Calculated properties

Sr2SbSnP (P21/m) by PET-MAD-S 1.6 (machine-learned potential) -> volume 34 Å³ per atom
intermetallic ScMgPt2Al (No. 119) by SevenNet-0 (machine-learned potential) -> volume 19 Å³ per atom
NbW2CN2 (No. 8) by HSE -> volume 10 Å³ per atom
RuOI2 (No. 71) by vdW-DF3-opt2 -> volume 24 Å³ per atom
intermetallic Ti2Bi (No. 139), biaxial ε∥ = +3%, (100) plane by DFT-LDA -> volume 19 Å³ per atom
hexagonal close-packed ruthenium by GFN1-xTB (tight binding) -> volume 14 Å³ per atom [experiment: volume 13.57 Å³/atom (diffraction)]
potassium hafnium nitride KHf2N3 (No. 164) by DFT-LDA -> volume 13 Å³ per atom
CuInSe2 (copper indium diselenide) (No. 156) by N12 -> volume 24 Å³ per atom [experiment: CuInSe2 (I-42d): volume 24.30 Å³/atom (293 K, diffraction)]
MoGeO2 (No. 12), biaxial ε∥ = -3%, (010) plane by GGA-PBEsol -> volume 11 Å³ per atom
D03 Fe3Ge by GGA-PBEsol -> volume 11 Å³ per atom [experiment: Fe3Ge (P63/mmc): volume 12.21 Å³/atom (diffraction)]
anatase (titanium dioxide), biaxial ε∥ = -1%, (100) plane by r²SCAN -> volume 11 Å³ per atom [experiment: unstrained TiO2 (I41/amd): volume 11.35 Å³/atom (298 K, diffraction)]
Al3As2Sb (No. 119), at p = 4 GPa by HSEsol -> volume 23 Å³ per atom